{"formula": "GeSi4C5", "sg": "I-4m2", "xc": "PET-MAD-S 1.6 (machine-learned potential)", "B0 [GPa]": 201}
{"formula": "AsIn8P7", "sg": "Fmm2, no. 42", "xc": "PBEsol", "harmonic mean of the directional hole effective masses [m_e]": 0.090}
{"formula": "orthorhombic GeS", "case": "under biaxial strain of +2.4% in the (100) plane", "xc": "revPBE", "electron effective mass m* [m_e]": 0.31}
{"formula": "anatase-type O2Zr", "sg": "I41/amd, no. 141", "case": "under biaxial strain of +3% in the (001) plane", "xc": "PBEsol", "volume per atom [Å³/atom]": 15, "observed": "unstrained O2Zr (P21/c): volume = 11.72 Å³/atom (diffraction)"}
{"formula": "S2Se2TeZn5", "sg": "R3m, no. 160", "xc": "PBEsol", "volume per atom [Å³/atom]": 22}
{"formula": "Ta2Al3C4", "sg": "P63/mmc", "case": "+1% biaxial strain in the (11-20) plane", "xc": "PBEsol", "volume per atom [Å³/atom]": 11}
{"formula": "PtS4Se2Sn2", "case": "isolated sheet, under an in-plane biaxial strain of +1.6%", "xc": "PBE", "strain energy per atom [meV per atom]": 5.359, "mean in-plane 2D stress (positive = tensile) [N/m]": 1.305}
{"formula": "In3STe2", "sg": "P-3m1, no. 164", "case": "under biaxial strain of +1.5% in the (0001) plane", "xc": "r2SCAN", "out-of-plane strain normal to (0001) [%]": -1.817}